Computed values

- hcp Al: EAM (force field) atomic volume 17.1 Å³ per atom; vs measured: Al (Fm-3m): volume 16.60 Å³/atom (diffraction)